When MgSiAs2 (I-42d) is measured, the band gap is 1.83 eV. According to evGW0@r²SCAN, chalcopyrite MgSiAs2 (space group I-42d) has a computed Eg of 1.74 eV.
According to r²SCAN, KLuTe2 (space group R-3m) has a density of 5.654 g/cm³, an avg. NN distance rNN of 3.165 angstrom, a unit cell dimension a of 4.416 angstrom, a cell parameter along the c axis of 24.48 angstrom and an average distance from the K site to its 6 nearest neighbors of 3.503 angstrom.
At the r²SCAN+rVV10 level, orthorhombic Pb3Sn2Se5 (space group No. 71) (remark: doubtful: the gap is so narrow that the bands may be crossed or inverted) shows a computed min. direct gap of 0.107 eV.
According to r²SCAN, trigonal ScAlPAs (space group No. 156) has an average volume per atom of 24.4 Å³ per atom.
According to GGA-PBEsol, orthorhombic ordered Hf0.5Ti1.5N (space group No. 74) has a D(E) averaged from about 0.4 eV below to about 0.4 eV above EF of 0.496 states/eV per atom.
According to PET-OMat-S (machine-learned potential), L12 MnPt3 (space group No. 221) ((110)-plane biaxial strain: -0.8%) (remark: without LO-TO splitting) has a maximum zone-center phonon frequency (no LO-TO splitting) of 204 1/cm.
According to HSE06, L10 IrMn (space group No. 123) has a computed Eg of 0.00 eV.
At the HSE06 level, rhombohedral HfZrVN2 (space group No. 160) shows an average volume per atom of 12.5 Å³ per atom.
According to GGA-PBEsol, orthorhombic Au2CaSiS4 (space group No. 31) has a lowest zone-centre optic mode frequency (negative when imaginary) of 15.67 1/cm, an average electronic part of the relative permittivity of 7.465 and a directionally averaged long-wavelength refractive index of 2.732.
According to HSE06, CdPbGeO4 (space group Pmc21) (+1.6% biaxial strain in the (100) plane) (remark: doubtful) has a computed min. direct gap of 0.288 eV.
According to LDA (VWN), rhombohedral HfSeH2 (space group No. 166) has an electron effective mass m* of 0.45 m₀.
According to LDA, monoclinic Na2CuAg3Cl6 (space group No. 5) (remark: doubtful: it includes the strain energy of another functional's geometry) has an E_form of -0.94 eV per atom.
At the r²SCAN level, BaLaO2Cl (space group P4mm) shows a unit cell dimension a of 4.360 angstrom, a cell parameter along the c axis of 6.758 angstrom, a density of 4.444 g/cm³ and an avg. NN distance rNN of 2.513 angstrom.
According to rev-vdW-DF2, ZrAgGa2 (space group P4/mmm) (at 3 GPa) has an average volume per atom of 17.1 Å³ per atom.
At the LDA level, tetragonal Ca2SeH2 (space group No. 139) (remark: without LO-TO splitting) shows a maximum zone-center phonon frequency (no LO-TO splitting) of 1046 1/cm.
At the r²SCAN level, CrB-type YSi shows an average volume per atom of 21.7 Å³ per atom.
According to GGA-PBEsol, trigonal Cu2GaAlO4 (space group No. 164) (pressurized to 12 GPa) (remark: without LO-TO splitting) has a maximum zone-center phonon frequency (no LO-TO splitting) of 834 1/cm.
At the r²SCAN+D3(BJ)+SOC level, pyrochlore Lu2Ti2O7 (space group No. 227) (pressurized to 3 GPa) shows an average volume per atom of 11.1 Å³ per atom.
At the GFN1-xTB (tight binding) level, Al6P5As (space group C222) shows a Debye temperature derived from elastic moduli of 453.5 K.
According to r²SCAN, orthorhombic BaSrCu3O5 (space group No. 38) has a maximum distance from O to its first-shell neighbors of 1.996 angstrom.
According to GAM, monoclinic PbSnSSe (space group No. 10) has a B0 of 42 GPa.
According to GGA-PBEsol, hexagonal Nb4ZnSiC2 (space group No. 187) has a density of 7.269 g/cm³, an avg. NN distance rNN of 2.312 angstrom, a unit cell dimension a of 3.163 angstrom, a cell parameter along the c axis of 12.90 angstrom and an average distance from the Si site to its 12 nearest neighbors of 2.907 angstrom.
According to PBEsol+DMFT, Ti2TaW5 (space group C2/m) (+3% biaxial strain in the (001) plane) has a highest long-lived on-site d-electron moment in the paramagnetic (PM) phase of 0.137 μ_B, a maximum short-time (τ = 0) d-shell moment of 1.593 μ_B and a mass enhancement factor of 1.063.
According to r²SCAN, orthorhombic LaNiO3 (space group No. 74) has an E_form of -2.45 eV per atom.